{"formula": "O2 Ti1", "sg": "P6422, no. 181", "xc": "HSE03", "computed band gap [eV]": 4.82, "experiment": "O2 Ti1 (phase not stated): band gap = 3.2 eV (bulk)"}
{"formula": "Al1 Co2 Ti1", "sg": "P4/mmm, no. 123", "case": "+2% biaxial strain in the (110) plane", "xc": "DFT (PBE)", "net magnetization [μ_B/atom]": 0.23, "experiment": "unstrained Al1 Co2 Ti1 (Fm-3m): saturation moment per atom = 0.185 μB"}
{"formula": "Re1 Te4 Ti1", "sg": "P-6m2, no. 187", "case": "at 0.5 GPa", "xc": "DFT (PBEsol)", "net magnetization [μ_B/atom]": 0.03}
{"formula": "ZrO2", "sg": "Pca21", "xc": "DFT (PBE)", "lattice constant a [Å]": 5.324, "b lattice parameter [Å]": 5.102, "cell length c [Å]": 5.130, "mass per unit volume [g/cc]": 5.874, "average nearest-neighbor distance [Å]": 2.077, "shortest O–X distance (X in the first shell) [Å]": 2.047, "experiment": "a = 5.26, b = 5.068, c = 5.077 Å (diffraction, on the paper's own axes); ZrO2 (phase not stated): density = 5.7 g/cm³ (298 K)"}
{"formula": "tetragonal perovskite BaTiO3", "case": "-0.5% biaxial strain in the (001) plane", "xc": "rigid-ion Morse (force field)", "remark": "doubtful", "E_strained − E_unstrained [meV per atom]": 0.423, "average in-plane normal stress (+ tensile, − compressive) [GPa]": -1.070}
{"formula": "ZrPdS4", "sg": "P2/m", "case": "+2.4% biaxial strain in the (100) plane", "xc": "r2SCAN+rVV10", "remark": "without LO-TO splitting", "highest phonon wavenumber at q = 0 (without LO–TO splitting) [cm^-1]": 328}
{"formula": "Co1 Cu2 Ni1", "sg": "Cm, no. 8", "xc": "DFT (PBEsol)", "mass per unit volume [g/cc]": 9.301, "average nearest-neighbor distance [Å]": 2.425, "lattice constant a [Å]": 8.210, "b lattice parameter [Å]": 2.471, "cell length c [Å]": 4.364, "cell angle beta (conventional cell) [°]": 99.31}
{"formula": "La2Mn2O3Se2", "sg": "I4/mmm", "case": "-1% uniaxial strain along [100]", "xc": "MACE-MPA-0 (machine-learned potential)", "atomic volume [A^3/atom]": 18.7}
{"formula": "Fe3 Pt2", "sg": "P4/mmm, no. 123", "case": "spins alternating (110) planes", "xc": "DFT (PBEsol)", "density of electronic states g(E) within roughly 0.4 eV on either side of the Fermi level [states/eV per atom]": 1.495, "largest atomic spin magnetic moment [μ_B]": 2.695, "energy relative to the ferromagnetically initialized state [meV per Fe atom]": 185.1}
{"formula": "orthorhombic YCrO3", "xc": "DFT (PBEsol)", "remark": "not the ground state", "largest atomic spin magnetic moment [μ_B]": 2.319, "experiment": "ordered moment = 2.45 μB (for Cr, at 12 K, by neutron diffraction, on a powder)"}
{"formula": "Al2 Ga6 S2 Se3 Te3", "sg": "Pm, no. 6", "xc": "PBE+D3(BJ)", "atomic volume [A^3/atom]": 25.8}
{"formula": "Hf1 Ir2 O8 Ti1", "sg": "Pm, no. 6", "case": "at 8 GPa", "xc": "DFT (PBEsol)", "atomic volume [A^3/atom]": 10.7}